Simulation summary

- Cd<sub>4</sub>STe<sub>3</sub> (R3m): hybrid DFT (HSE06) calculated band gap 1.10 eV
- Ta<sub>5</sub>Ag<sub>3</sub> (C2/m), on the lattice of Mo5Ag3: WC calculated band gap 0.00 eV
- Ta<sub>2</sub>WFe (P4/mmm), spins ferromagnetic: BLYP+SOC calculated band gap 0.00 eV
- In3AlP2Sb2 (P-4m2): mBEEF calculated band gap 0.47 eV
- AlI2Br (C2/m): DFT-LDA calculated band gap 2.89 eV
- HfTiRh<sub>6</sub> (P4/mmm), +2.4% biaxial strain in the (001) plane, other dimensions held: DFT (r2SCAN) calculated band gap 0.00 eV
- C4H12Si (Pnma), at 6 GPa: non-SCC DFTB+LJ (tight binding) calculated band gap 13.26 eV
- MnGa<sub>4</sub> (Im-3m), +4.5% shear strain between [110] and [001]: hybrid DFT (HSE06) (remark: not the ground state) calculated band gap 0.00 eV [lab value: unstrained MnGa4 (Im-3m): band gap 0 eV (a metal, no gap)]
- palmierite-type Ba3Nb2O8 (R-3m), at 4.5 GPa: M08-SO calculated band gap 8.33 eV
- InGa<sub>4</sub>Al<sub>2</sub>Sb<sub>7</sub> (R3m), -3% biaxial strain in the (0001) plane: hybrid DFT (HSE06) calculated band gap 0.74 eV
- Mn<sub>3</sub>CoFe<sub>6</sub>Ni<sub>6</sub> (I4mm): DFT (r2SCAN) calculated band gap 0.00 eV
- Ge<sub>2</sub>SeTe (Cm): r2SCAN+rVV10 calculated band gap 0.00 eV
- W2Mo2NbCrC6 (Cm): HISS calculated band gap 0.00 eV
- Rb<sub>2</sub>KNaCu<sub>2</sub>Sb<sub>2</sub> (Pm): TPSS calculated band gap 1.05 eV
- Ge<sub>2</sub>C<sub>3</sub> (Imm2), on the lattice of Si2C3: r2SCAN+rVV10 calculated band gap 0.00 eV
- PbSnSe<sub>2</sub> (P2<sub>1</sub>/m): GW (G0W0@HSE06) calculated band gap 0.93 eV
- Au2CuAgIn4Te8 (Amm2), +1% biaxial strain in the (001) plane: hybrid DFT (HSE06) calculated band gap 0.33 eV
- C4N5S3 (P-1), at 2 GPa: HSE06+D3(BJ) calculated band gap 0.00 eV
- WSnS<sub>2</sub>Se<sub>2</sub> (R3m): MS1 calculated band gap 0.00 eV
- AsNO (Cc), on the lattice of PNO: DD-r2SCANH calculated band gap 5.36 eV
- In<sub>4</sub>PSb<sub>3</sub> (I-42m), on the lattice of In4AsSb3: hybrid DFT (HSE06) calculated band gap 0.31 eV
- Al<sub>3</sub>N<sub>2</sub>P (Cmc2<sub>1</sub>), on the lattice of Ga3N2P: GW (G0W0@r2SCAN) calculated band gap 4.06 eV
- PbSnO<sub>3</sub> (R-3), +4.5% uniaxial strain along [1-100]: TM calculated band gap 2.81 eV [lab value: unstrained PbSnO3 (Fd-3m): band gap 2.8 eV (powder, UV-vis diffuse reflectance)]
- LiTaS<sub>3</sub> (Pnma), +3% biaxial strain in the (010) plane: evGW0@r2SCAN calculated band gap 2.12 eV